First-principles data

Within HISS, Cd1 Mg2 S2 Se1 in R3m is found to have a calculated lowest direct band-gap energy E_dir of 3.026 eV.

Ag1 S1 Tl1 in P-6m2 was studied in DFT-HSE06, where its calculated lowest direct band-gap energy E_dir equals 0.827 eV.

Pb1 Se3 Te1 Zn3 in R3m (keeping the CdZn3Se3Te lattice) was studied in HSE12, where its calculated lowest direct band-gap energy E_dir equals 2.054 eV.

Mg2HfTiN4 in P2/m (+1.5% uniaxial strain along [001]) was studied in DFT-HSE06, where its calculated lowest direct band-gap energy E_dir equals 1.652 eV, its ΔE vs. the undeformed cell equals 3.122 meV/atom and its stress along the uniaxial loading direction (positive for tension) equals 6.644 GPa.

Au2AlGaS4 in I-4 was studied in RS-DDH+SOC, where its calculated lowest direct band-gap energy E_dir equals 1.265 eV.

Cd1 Sn1 Te4 Zn2 in I-4 was studied in DFT-HSE06, where its calculated lowest direct band-gap energy E_dir equals 1.856 eV.

LuTaN2O in Pmc21 (on the lattice of LaTaN2O) was studied in DFT-HSE06, where its calculated lowest direct band-gap energy E_dir equals 2.982 eV.

Within HSE12, Cl6 K3 Sc1 in R-3 (uniaxial ε_[0001] = +2.4%, ε⊥ = 0) is found to have a calculated lowest direct band-gap energy E_dir of 6.388 eV, a ΔE vs. the undeformed cell of 1.262 meV/atom and a stress along the uniaxial loading direction (positive for tension) of 0.542 GPa.

P1 Ru1 Ta1 in F-43m was studied in DFT-PBEsol, where its calculated lowest direct band-gap energy E_dir equals 1.583 eV.

As1 Ga3 P2 in Pmn21 (keeping the Al3P2As lattice) was studied in SOGGA11-X, where its calculated lowest direct band-gap energy E_dir equals 3.746 eV.

Au1 K1 S1 in Cmcm was studied in DFT-HSE06, where its calculated lowest direct band-gap energy E_dir equals 3.169 eV.

As measured, unstrained SiP (Cmc21) has a band gap of 1.71 eV. Within DFT (LDA), SiP in C2/m (-1.5% uniaxial strain along [010]) is found to have a calculated lowest direct band-gap energy E_dir of 1.132 eV.